formula & space group & case & functional & remark & result & expt. \\
\hline
orthorhombic Y₂Ir₂Al & #71 & elements: metals & DFT-LDA & - & energy of the cheapest swap of two unlike atoms 1.90 eV & - \\
trigonal InGeTe₃ & #162 & - & r2SCAN meta-GGA & - & density 5.64 g/cm³; energy above competing phases -22 meV/atom; cohesive energy 2.89 eV/atom & - \\
orthorhombic Y₁₅WPt₁₆P₁₆ & #42 & - & r2SCAN meta-GGA & - & net magnetic moment 0.06 μB/atom & - \\
monoclinic AgCuSnTe₃(102) & #11 & - & r2SCAN+rVV10 & - & work function 5.06 eV & - \\
Al2TeO6 & P42/mnm & (101) surface & HSE06, as a correction to r2SCAN+U+rVV10 & about 1.1 eV more on a face of like energy & ionisation energy by HSE06 8.22 eV; electron affinity by HSE06 at the most stable face 3.93 eV & - \\
benitoite-type KMgP₃O₉ & - & - & r2SCAN meta-GGA & - & formation energy -2.55 eV/atom & - \\
hexagonal InHf₄N₃ & #194 & - & DFT-LDA & - & net magnetic moment 0.00 μB/atom & - \\
tetragonal ScAu₄ & #87 & - & r2SCAN meta-GGA & - & net magnetic moment 0.00 μB/atom & - \\
Bi3Te & Pmm2 & (120) surface & r2SCAN+rVV10 & - & surface energy 0.33 J/m2 & - \\
B32 NaIn(110) & - & - & r2SCAN meta-GGA & - & work function 3.31 eV & - \\
RbCaAs & P4/nmm & interstitial H & r2SCAN+rVV10, against HSE06's band edges & - & defect's deepest level, from the nearer band edge 0.97 eV; defect's donor level, below the conduction-band bottom 0.97 eV; formation energy of interstitial H⁺ at the valence-band top 0.07 eV & - \\
Ca3GeN & Pm-3m & no spin & r2SCAN meta-GGA & - & volume 22.0 Å³/atom & Ca3GeN (Pm-3m): volume 21.53 Å³/atom (diffraction) \\